Computed values

In2GaAs2Sb (P3m1), sheared by +1.8% between the [1-100] and [0001] axes | PBEsol | DOS near EF (about ±0.2 eV): 0.062 states/eV per atom | strain energy Es: 0.647 meV per atom | shear stress: 0.406 GPa
δ′-Ti2N (I4_1/amd), +2% biaxial strain in (100), no Poisson relaxation | PBEsol | DOS near EF (about ±0.2 eV): 0.414 states/eV per atom | strain energy Es: 12.88 meV per atom | direction-averaged in-plane stress σip (positive for tension): 8.182 GPa
SnSi2CGe2 (P3m1), 15 GPa | r2SCAN | a: 3.608 Å | c-axis length: 18.25 Å | mass per unit volume: 5.364 g cm⁻³ | average nearest-neighbor distance: 2.137 Å | shortest C–X distance (X in the first shell): 1.855 Å | d_max from C to its first coordination shell: 1.857 Å
Mg2CuZnS4 (P4mm) | r2SCAN | formation enthalpy: -1.01 eV per atom
AgIn (P4/mmm), +2.4% (001) biaxial strain | LDA | DOS near EF (about ±0.2 eV): 0.351 states/eV per atom | Fermi-surface average of vF: 11.47 10⁵ m/s | direction-averaged in-plane stress σip (positive for tension): 2.087 GPa
B2 AlRu (Pm-3m), in the TiRu lattice | PET-MAD-S 1.6 (machine-learned potential) | aggregate compressional wave velocity VP: 5.768 km s⁻¹ | isotropic aggregate VS: 3.229 km s⁻¹ | Debye temperature derived from elastic moduli: 438.6 K
Mn6RuPtC2 (P4/mmm) | WC (remark: doubtful) | magnetic moment per atom: 0.79 μB per atom
AuCuNiSn (F-43m) | PBE | DOS near EF (about ±0.2 eV): 0.530 states/eV per atom | Fermi-surface average of vF: 6.190 10⁵ m/s
Al2O3 (R-3) | rigid-ion Morse (force field) | volume per atom: 8.6 Å³/atom [expt.: Al2O3 (R-3c): volume 8.48 Å³/atom (diffraction)]
Hf3Nb5N8 (Fmm2), -3% (001) biaxial strain | PBEsol | volume per atom: 10.3 Å³/atom
Hf2Se3Te (P-3m1) | PBE+D3(BJ) | volume per atom: 25.2 Å³/atom
ordered InTe0.25Se0.25S0.5, two-dimensional crystal | r2SCAN (remark: doubtful) | ionization energy: 5.92 eV
Hf3NbFe8 (P3m1), +1.6% uniaxial strain along [0001], other dimensions held | LAK | magnetic moment per atom: 1.31 μB per atom
ordered Mg2Sn0.5Si0.5O4 (P2/m) | rigid-ion Morse (force field) (remark: without LO-TO splitting) | highest-frequency Γ mode without LO–TO splitting: 851 1/cm
RbOH (Cmcm) | HSE06@PBE | calculated energy gap: 4.90 eV
HgCd2Zn2S5 (R3m), +2% biaxial strain in the (0001) plane | CHGNet 0.3.0 (machine-learned potential) | strain energy Es: 2.913 meV per atom | direction-averaged in-plane stress σip (positive for tension): 0.956 GPa